Calculated properties

* Hf2SnS2Se4 (space group P3m1, trigonal): HSE06+D3 volume 24.9 Å3/atom
* BeZnTe2 (space group P-4m2), -0.75% biaxial strain in the (001) plane: PBEsol volume 24.7 Å3/atom
* Ag5Cu3 (space group Amm2, orthorhombic), uniaxially strained by -1.6% along [010]: PBEsol volume 14.6 Å3/atom
* UPdIn (space group P-62m, hexagonal): SevenNet-0 (machine-learned potential) volume 22.2 Å3/atom
* CsCl-type uranium monoantimonide: r2SCAN volume 26.6 Å3/atom [experiment: USb (Fm-3m): volume = 29.85 Å³/atom (diffraction)]
* ordered In0.75Al0.25B2 (space group P6/mmm, hexagonal): PBEsol volume 11.0 Å3/atom
* Ba4NiBiO8 (space group Cmmm, orthorhombic): PBEsol volume 15.7 Å3/atom
* FeZn5 (space group Cmmm, orthorhombic): PET-OMat-S (machine-learned potential) volume 13.9 Å3/atom
* Sr3Mo2Se7 (space group I4/mmm, tetragonal): r2SCAN volume 26.7 Å3/atom
* C4H4FN3O (space group P21/c, monoclinic), at 2 gigapascals: rVV10 volume 8.5 Å3/atom [experiment: C4H4FN3O (P21/c) at ambient pressure: volume = 9.46 Å³/atom (150 K, diffraction)]
* ordered Zr0.5Ti0.5Co (space group P4/mmm, tetragonal), P4/mmm site ordering, fraction of unlike pairs = 67%: EAM (force field) volume 15.0 Å3/atom
* Au3Cu2 (space group R-3m, rhombohedral): HSE06 volume 15.6 Å3/atom
* Nb5CN4 (space group R-3m, rhombohedral), at 6 gigapascals: r2SCAN volume 10.7 Å3/atom
* IrGa4Al (space group I4/mcm, tetragonal), (001)-plane biaxial strain: -2.4%: PET-MAD-S 1.6 (machine-learned potential) volume 15.9 Å3/atom
* tungsten diarsenide (WAs2) (space group C2/m, monoclinic), (100)-plane biaxial strain: +1.2%: PET-MAD-S 1.6 (machine-learned potential) volume 17.4 Å3/atom
* α-Sr2VO4 (space group I4/mmm, tetragonal): PBEsol volume 12.9 Å3/atom [experiment: volume = 13.22 Å³/atom (diffraction)]
* Mg2SnCdSe4 (space group C2/m, monoclinic), (010)-plane biaxial strain: +1.5%: r2SCAN volume 23.3 Å3/atom
* Cs2Te5 (space group C2/m): r2SCAN volume 43.7 Å3/atom
* PdPtCu2O4 (space group P2/m, monoclinic), uniaxially strained by -1% along [001]: r2SCAN volume 11.1 Å3/atom
* orthorhombic LaTiO3 (space group Pnma), +0.8% uniaxial strain along [001]: PBEsol volume 12.1 Å3/atom [experiment: unstrained LaTiO3 (Pnma): volume = 12.52 Å³/atom (diffraction)]
* Ni2SSe (space group Cmmm): WC volume 17.1 Å3/atom
* A15 trivanadium silicide (space group Pm-3n, cubic), uniaxially strained by -0.5% along [110]: r2SCAN volume 12.8 Å3/atom [experiment: unstrained V3Si (Pm-3n): volume = 13.30 Å³/atom (diffraction)]
* Sr2ScAuO6 (space group Fm-3m, cubic), at 3 gigapascals: SCAN volume 12.7 Å3/atom
* AlV4Mo5 (space group P4/mmm, tetragonal): r2SCAN volume 14.5 Å3/atom